DFT results

According to HSE06, NaTm(SO4)2 (P21/m) (remark: 4f levels left out) has a calculated min. direct gap of 8.04 eV.

According to HSE06, trigonal Bi$_{4}$GeTe$_{7}$ (P$\bar{3}$m1) has a calculated min. direct gap of 0.95 eV. As measured, it has a band gap of 0.21 eV (powder, temperature dependence of resistivity in the intrinsic region).

At the HSE06 level, tetragonal AgIO$_{4}$ (I4$_{1}$/a) shows a calculated min. direct gap of 1.79 eV.

At the HSE06 level, orthorhombic PbBi$_{2}$O$_{4}$Br$_{2}$ (Ccce) shows a calculated min. direct gap of 1.91 eV.

According to HSE06, monoclinic SbAsF$_{8}$ (P2$_{1}$/m) has a calculated min. direct gap of 5.65 eV.

At the r²SCAN+rVV10 level, FeGa2Se4 (P-42c) shows a calculated min. direct gap of 0.57 eV.

At the HSE06 level, monoclinic Li$_{2}$LuYO$_{4}$ (P2$_{1}$/m) shows a calculated min. direct gap of 6.28 eV, a density of 5.90 g/cm³ and an energy above the convex hull of competing phases of 1 meV/atom.

At the HSE06 level, rhombohedral Sr$_{2}$Ge$_{3}$O$_{8}$ (R$\bar{3}$m) shows a calculated min. direct gap of 4.60 eV and a density of 5.27 g/cm³.

At the HSE06 level, triclinic Ir$_{2}$TeI$_{4}$ (P$\bar{1}$) shows a calculated min. direct gap of 1.95 eV.

According to r2SCAN, monoclinic KTaWO$_{6}$ (Cm) has a calculated min. direct gap of 2.45 eV.

At the HSE06 level, NaBiPd₂F₈ (I422) shows a calculated min. direct gap of 3.30 eV.

At the HSE06 level, tetragonal Cs$_{2}$Sr$_{2}$BiAs (P4mm) shows a calculated min. direct gap of 1.53 eV.

At the HSE06 level, monoclinic Li$_{2}$C$_{2}$O$_{4}$ (P2$_{1}$/c) shows a calculated min. direct gap of 5.30 eV.

At the HSE06 level, MgHgSiTe4 (I-4) shows a calculated min. direct gap of 1.46 eV.

According to r2SCAN, rhombohedral RhH$_{3}$ (R$\bar{3}$c) (no spin) has a calculated min. direct gap of 0.39 eV.

At the HSE06 level, monoclinic Ra$_{2}$BiO$_{3}$I (P2$_{1}$/m) shows a calculated min. direct gap of 4.39 eV.